DFT results

MoWO5 [Amm2] was studied in PET-OMat-S (machine-learned potential), where its volume equals 14.1 Å³/atom.
ordered Mg0.5Zn0.5O [F-43m] was studied in PBEsol, where its volume equals 11.8 Å³/atom.
Within PET-OMat-S (machine-learned potential), PbSiC2 [P3m1] (biaxially strained by -1.5% in the (10-10) plane) is found to have a volume of 14.1 Å³/atom.
Within MACE-MPA-0 (machine-learned potential), Ni2CuSn [F-43m] (4.5 GPa) is found to have a volume of 13.0 Å³/atom. As measured, Ni2CuSn (Fm-3m) at ambient pressure has a volume of 13.05 Å³/atom (diffraction).
ordered Ge0.25Si0.75O2 [Cmmm] (biaxially strained by +0.8% in the (001) plane) was studied in PBEsol, where its volume equals 8.3 Å³/atom.
Within PBE+D3(BJ), Al3B5Sb8 [Pm] is found to have a volume of 21.2 Å³/atom.
Within PBEsol, Li2ZrWO6 [R3] is found to have a volume of 10.6 Å³/atom.
ordered Na0.4Li0.6F [I4/mmm] (biaxially strained by +1.5% in the (001) plane) was studied in PET-MAD-S 1.6 (machine-learned potential), where its volume equals 10.2 Å³/atom.
Within PBE, Ni3Sn2Sb2 [C2/m] is found to have a volume of 18.7 Å³/atom.
Within SevenNet-l3i5 (machine-learned potential), KZn13 [Fm-3c] is found to have a volume of 17.0 Å³/atom. Experiment gives KZn13 (Fm-3c) a volume of 16.94 Å³/atom (diffraction).
Within LDA, AgSb2Au [Cmmm] is found to have a volume of 21.4 Å³/atom.
Within MACE-MPA-0 (machine-learned potential), rock-salt YSe [Fm-3m] (-1.2% biaxial strain in the (001) plane) is found to have a volume of 23.6 Å³/atom. In experiments on unstrained YSe (Fm-3m), the volume is 23.19 Å³/atom (diffraction).
sinoite (Si2N2O) was studied in PBEsol, where its volume equals 12.0 Å³/atom. Experiment gives it a volume of 11.82 Å³/atom (diffraction).
Within revPBE, TaNb5N6 [P-62m] is found to have a volume of 10.9 Å³/atom.
Within r²SCAN, rock-salt NaBr is found to have a volume of 26.1 Å³/atom. Experimentally, it has a volume of 26.64 Å³/atom (diffraction).
pyrite-type PdSb2 (under uniaxial strain of -3% in the [110] direction) was studied in PBEsol, where its volume equals 22.3 Å³/atom. As measured, unstrained PdSb2 (Pa-3) has a volume of 22.45 Å³/atom (diffraction).
Within PET-MAD-S 1.6 (machine-learned potential), AlGaN2 [P3m1] (-3% biaxial strain in the (11-20) plane) is found to have a volume of 10.5 Å³/atom.
SnCd2Se3 [I4/mmm] (biaxially strained by -2.4% in the (100) plane) was studied in PBE, where its volume equals 24.4 Å³/atom.
FeB [Cmcm] was studied in PET-OMat-S (machine-learned potential), where its volume equals 8.0 Å³/atom. In experiments on FeB (Pnma), the volume is 8.23 Å³/atom (300 K, diffraction).
Within WC, La2HgGeO6 [P4/mmm] is found to have a volume of 13.6 Å³/atom.
B1-MoN [Fm-3m] was studied in PET-OMAD-S (machine-learned potential), where its volume equals 9.9 Å³/atom. When MoN (P63mc) is measured, the volume is 10.01 Å³/atom (diffraction).
tetragonal BaTiO3 [P4mm] (2 GPa) was studied in SCAN, where its volume equals 12.8 Å³/atom. When BaTiO3 (P4mm) at ambient pressure is measured, the volume is 12.85 Å³/atom (diffraction).
Within PBEsol, ordered Hf0.25Ti0.75O2 [C222] (under uniaxial strain of +0.75% in the [100] direction) is found to have a volume of 12.0 Å³/atom.
Within MACE-MPA-0 (machine-learned potential), MgFe2O4 [Fd-3m] (remark: not the ground state) is found to have a volume of 11.4 Å³/atom. In the lab, MgFe2O4 (Fd-3m) shows a volume of 10.43 Å³/atom (diffraction).
β-quartz SiO2 (biaxially strained by +2.4% in the (0001) plane) was studied in Tersoff (force field), where its volume equals 14.5 Å³/atom. In experiments on unstrained SiO2 (P6222), the volume is 13.23 Å³/atom (diffraction).
Within PET-OMAD-S (machine-learned potential), Ba2TiSnO6 [P4/mmm] (biaxially strained by -3% in the (001) plane) is found to have a volume of 12.8 Å³/atom.
Within PBE, BaPbTi2O6 [Pmm2] is found to have a volume of 14.0 Å³/atom.
FeGeSi3 [Pnma] was studied in PBE, where its volume equals 15.3 Å³/atom.
Within MACE-MPA-0 (machine-learned potential), rock-salt AlAs [Fm-3m] is found to have a volume of 18.4 Å³/atom. Measurements on AlAs (F-43m) find a volume of 22.67 Å³/atom (diffraction).
Within PET-MAD-S 1.6 (machine-learned potential), InGaAsSb [R3m] (biaxially strained by -4.5% in the (0001) plane) is found to have a volume of 27.0 Å³/atom.
wurtzite SiGe [P63mc] was studied in SevenNet-0 (machine-learned potential), where its volume equals 22.1 Å³/atom.
InP [P-6m2] was studied in PET-OMAD-S (machine-learned potential), where its volume equals 21.1 Å³/atom. As measured, InP (F-43m) has a volume of 25.03 Å³/atom (diffraction).